Calculated properties

With PBE+U, we obtain for a 2D sheet of FeCrO$_{4}$ (iron(II) chromate) (in-plane uniaxial ε = +3%, ⊥ shortest lattice translation) a highest spin magnetic moment among all atomic sites of 3.481 Bohr magnetons. With GGA-PBEsol, we obtain for a sheet of PbO (on the lattice of SnO) an average nearest-neighbor distance of 2.273 Å, a thickness excluding van der Waals radii of 2.525 Å and a ⟨d$_{NN}$⟩ (Pb site, 4-fold coordination) of 2.273 Å. Calculations on Ga3P2Sb in I-4m2 with PET-OMAD-S (machine-learned potential) yield a cell volume per atom of 22.6 Å³ per atom. Calculations on Pt$_{2}$Ge in P6$_{3}$/mmc with GGA-PBEsol yield a near-Fermi-level density of states (DOS, window half-width ≈ 0.2 eV) of 0.528 states/eV per atom. Calculations on HfTi$_{3}$O$_{8}$ in Immm (under uniaxial strain of +1% in the [010] direction) with GGA-PBE yield a unit-cell edge length a of 6.639 Å, a unit-cell parameter b of 6.743 Å, a c of 12.12 Å, a ρ of 5.513 g/cc, an average nearest-neighbor distance of 1.970 Å and a minimum distance from Hf to its nearest neighbors of 2.071 Å. With GGA-PBE, we obtain for Cs$_{2}$CuBiBr$_{6}$ in P4/mmm a formation energy from the elements of -1.17 eV atom⁻¹. With GGA-PBEsol, we obtain for Mn3AuZn2 in Cmmm (+0.8% uniaxial strain along [001]) a magnetization M of 1.61 μB/atom. Calculations on Sr$_{2}$GaMnO$_{5}$F in Pmmm (applied [100]–[001] shear of +4.5%) with PW91+U (remark: not the ground state; doubtful) yield a near-Fermi-level density of states (DOS, window half-width ≈ 0.2 eV) of 0.111 states/eV per atom and a degree of spin polarisation around E$_{F}$ of 17.70 %. Calculations on Zn5S3Se2 in R3m (-1.5% biaxial strain in the (10-10) plane) with GGA-PBE yield a cell volume per atom of 21.1 Å³ per atom. Calculations on ZnInPS in R3m with PET-OMAD-S (machine-learned potential) yield a cell volume per atom of 22.6 Å³ per atom. Calculations on Ga$_{3}$AlN$_{3}$P in Cm (ε = -3% along [001], all other strain components zero) with GGA-PBEsol yield an average nearest-neighbor distance of 1.978 Å, a minimum distance from Al to its nearest neighbors of 1.920 Å and a largest Al–ligand distance in the first coordination shell of 1.925 Å. Calculations on β-germanium nitride in P6$_{3}$/m (P63 starting geometry) with GGA-PBEsol yield a static k value of 10.2. Measurements on Ge3N4 (phase not stated) find a static permittivity of 6.5 (film). With GGA-PBEsol, we obtain for Hf$_{2}$ZrTiO$_{8}$ in C222 (+3% (001) biaxial strain) a largest Ti–ligand distance in the first coordination shell of 2.072 Å and an out-of-plane strain ε$_{⊥}$ for the (001) orientation of -3.668 %. Calculations on a 2D sheet of ZrS$_{2}$ (zirconium disulfide) (in-plane uniaxial ε = +4.8%, ⊥ shortest lattice translation) with LDA yield an E(ε) − E(0) of 20.56 meV/atom and a uniaxial stress (tension positive) of 3.572 N/m. With PBE+D3(BJ), we obtain for In3GaS4 in Cm a formation energy from the elements of -0.60 eV atom⁻¹. With GGA-PBEsol, we obtain for Hg6S5Se in P3m1 (on the lattice of Cd6S5Se) a calculated band gap of 0.00 eV. Calculations on GeZnO$_{2}$ in R$\bar{3}$m with GGA-PBE yield a ρ of 5.938 g/cc, an average nearest-neighbor distance of 2.241 Å, a unit-cell edge length a of 3.209 Å, a c of 15.99 Å and a ⟨d$_{NN}$⟩ (Ge site, 6-fold coordination) of 2.376 Å. With PW91, we obtain for β-molybdenum digermanide in I4/mmm (+1% (001) biaxial strain) a lowest q = 0 optical phonon frequency ν$_{opt}$ (minus sign if imaginary) of 171.1 cm-1. With GGA-PBE, we obtain for galena (lead sulfide) in Fm$\bar{3}$m a VRH shear modulus G of 30.32 GPa, a Young's modulus (Voigt–Reuss–Hill average) of 76.39 GPa, a C$_{11}$ of 125.5 GPa, a C$_{12}$ of 16.74 GPa and a C$_{44}$ of 20.06 GPa. As measured, it has a shear modulus of 33 GPa (cubic, polycrystal, 293 K), a Young's modulus of 83.3 GPa (galena, isotropic mean value for mineral), a C11 of 127 GPa (rock salt, 300 K), a C12 of 29.8 GPa (300 K) and a C44 of 23 GPa (300 K). With GGA-PBEsol, we obtain for NiSi in Pmmn (+3.6% biaxial strain in the (010) plane, other dimensions held) a lowest q = 0 optical phonon frequency ν$_{opt}$ (minus sign if imaginary) of 160.4 cm-1. With RPBE, we obtain for antifluorite rubidium sulfide in Fm$\bar{3}$m a cell volume per atom of 42.9 Å³ per atom. In the lab, it shows a volume of 37.31 Å³/atom (diffraction). With LDA, we obtain for CoNiSi in F$\bar{4}$3m (remark: doubtful) a magnetization M of 0.32 μB/atom. Calculations on Ba$_{2}$SnSi$_{2}$O$_{8}$ in P4bm with HSE06 yield a calculated band gap of 4.78 eV. With MACE-MPA-0 (machine-learned potential), we obtain for ZrRuCo$_{5}$Ge$_{6}$ in Cmm2 a lowest q = 0 optical phonon frequency ν$_{opt}$ (minus sign if imaginary) of -55.28 cm-1.